Calculated properties

formula & space group & functional & magnetic moment per atom [μ_B/atom] & expt. \\
\hline
NiFe & Pm-3m & LDA & 1.7 & Fe0.5Ni0.5 (alloy, Fm-3m): saturation moment per atom 1.65 μB (magnetisation) \\